Simulation summary

NiAl2 [P21/m] (+3.38% shear strain between [100] and [010]) was studied in revPBE, where its density of states within about 0.2 eV of the Fermi level equals 0.453 states/eV per atom, its energy relative to the unstrained cell equals 1.415 meV/atom and its shear stress equals 0.892 GPa.

NaSH [Pbcm] was studied in PBEsol, where its electron effective mass equals 0.33 m_e.

MnNiH4 [Cmmm] was studied in PBE, where its lowest optical phonon at the zone centre (negative if imaginary) equals 106.6 cm⁻¹.

InSn5 [F222] ((001) biaxial strain, ε = +2%) was studied in PBE, where its volume equals 29.0 Å³/atom.

Within MACE-MPA-0 (machine-learned potential), Fe2CoNi [P4mm] is found to have a lowest optical phonon at the zone centre (negative if imaginary) of 49.33 cm⁻¹.

Within PBE, NbMn2 Laves phase (-1.5% uniaxial deformation along [11-20], cell otherwise fixed) is found to have a density of states within about 0.4 eV of the Fermi level of 1.456 states/eV per atom, a spin polarisation near the Fermi level of 0.14 %, a largest spin moment on one atom of 0.419 μB, an energy relative to the unstrained cell of 3.262 meV/atom and a uniaxial stress, positive in tension of -5.166 GPa.

Within HSE06, a free-standing 2D crystal of MoS2 (using the MoSe2 cell parameters) is found to have a calculated band gap of 1.42 eV.

BaPbZr2O6 [Pmm2] ((001) biaxial strain, ε = +3%) was studied in PW91 (remark: doubtful), where its electron effective mass equals 1.01 m_e.

When Bi4Se3 (R-3m) is measured, the volume is 30.08 Å³/atom (diffraction). laitakarite (Bi4Se3) [R-3m] was studied in PET-OMAD-S+D3(BJ) (machine-learned potential), where its volume equals 28.0 Å³/atom.

Co5Mo3 [R32] was studied in PBEsol (remark: doubtful), where its density of states within about 0.2 eV of the Fermi level equals 1.295 states/eV per atom.

Within LAK, TiHfCN [P4/mmm] is found to have a density of states within about 0.2 eV of the Fermi level of 0.273 states/eV per atom and a mean Fermi velocity of 7.199 10⁵ m/s.

When WP2 (Cmc21) is measured, the volume is 14.64 Å³/atom (diffraction). Within PBEsol+SOC, WP2 [P63/mmc] is found to have a volume of 16.3 Å³/atom.